First-principles data

1. Bi₄Na₁₂O₁₁ in Cm: HSE06 theoretical least direct gap 1.83 eV
2. BiSbS₄ in C2/m: HSE06 theoretical least direct gap 1.77 eV
3. CdMg₆O₇ in R3̄m: HSE06 theoretical least direct gap 2.85 eV, density 4.48 g/cm³, energy above competing phases 31 meV/atom
4. Hf₂CaO₅ in P2₁2₁2₁, no spin: HSE06 theoretical least direct gap 5.56 eV, density 8.77 g/cm³
5. Ag2SiO3 in P212121: HSE06 theoretical least direct gap 2.03 eV
6. Be₄O₇Se in P1: HSE06 theoretical least direct gap 5.70 eV, theoretical band gap with spin-orbit coupling 5.70 eV
7. AuKH₃ in I4/mmm: r2SCAN+rVV10 theoretical least direct gap 1.73 eV
8. lead metaniobate (PbNb₂O₆) in P3̄1c: HSE06 theoretical least direct gap 4.12 eV
9. Al₃Na₄Ge₃O₁₂I in P4̄3n: HSE06 theoretical least direct gap 4.85 eV
10. Rb₂Te₂ in Pbam: HSE06 theoretical least direct gap 1.01 eV, theoretical band gap with spin-orbit coupling 0.87 eV
11. ZnBaOSe in Cmcm: HSE06 theoretical least direct gap 2.96 eV, density 5.89 g/cm³, energy above competing phases 45 meV/atom
12. BaRb₂GeTe₄ in P2₁3: HSE06 theoretical least direct gap 1.74 eV
13. SnZn₂SiN₄ in Pc: HSE06 theoretical least direct gap 2.98 eV
14. AlIrTaLi in F4̄3m: HSE06 theoretical least direct gap 2.06 eV
15. Mn₂ErH₆ in F4̄3m: HSE06 (remark: 4f levels left out) theoretical least direct gap 2.84 eV
16. SiPOF₅ in P2₁/m: HSE06 theoretical least direct gap 7.57 eV
17. HfW2O8 in C2/m: HSE06 theoretical least direct gap 2.98 eV, density 6.04 g/cm³, energy above competing phases 63 meV/atom
18. TiGe₂O₆ in P4₂/mnm: HSE06 theoretical least direct gap 3.31 eV, theoretical band gap with spin-orbit coupling 3.31 eV, density 5.54 g/cm³, energy above competing phases 39 meV/atom
19. Nb₃Ti₆AgO₂₀ in C2: HSE06 theoretical least direct gap 2.53 eV, theoretical band gap with spin-orbit coupling 2.48 eV, density 4.53 g/cm³, energy above competing phases 50 meV/atom
20. GaHg₂CuSe₄ in I4̄2m: HSE06 theoretical least direct gap 0.51 eV, theoretical band gap with spin-orbit coupling 0.41 eV, density 6.89 g/cm³, energy above competing phases 16 meV/atom
21. LaHTe in P-6m2: HSE06 theoretical least direct gap 2.90 eV
22. Al₄CuO₈H₃ in P6̄m2: HSE06 theoretical least direct gap 4.19 eV
23. Ba₄P₆N₁₂S in I4̄3m: HSE06 theoretical least direct gap 4.75 eV
24. Ba3Sc2Ir2O12 in Pn-3m: HSE06 theoretical least direct gap 1.23 eV
25. sodium cadmium phosphate (NaCdPO₄) in Pnma: HSE06 theoretical least direct gap 4.97 eV
26. Na₅(BrO₃)₄F·2H₂O in I4: r2SCAN+rVV10 theoretical least direct gap 5.03 eV
27. GaSO₃Cl₂F in P1̄: HSE06 theoretical least direct gap 6.05 eV
28. TaBi₂YBa₄O₁₂ in P2/m: HSE06 theoretical least direct gap 2.65 eV
29. stishovite (silica) in P4₂/mnm: HSE06 theoretical least direct gap 7.77 eV, density 4.29 g/cm³; vs expt.: optical gap 8.75 eV (single crystal, 290 K, optical absorption threshold), density 4.3 g/cm³ (stishovite, approximate value)
30. Sc2GeO5 in C2/c: HSE06 theoretical least direct gap 6.18 eV
31. CdLi₂GeS₄ in I4̄2m: HSE06 theoretical least direct gap 3.40 eV; vs expt.: CdLi2GeS4 (Pmn21): band gap 3.15 eV
32. actinium oxide (Ac₂O₃) in Cmcm: HSE06 theoretical least direct gap 4.83 eV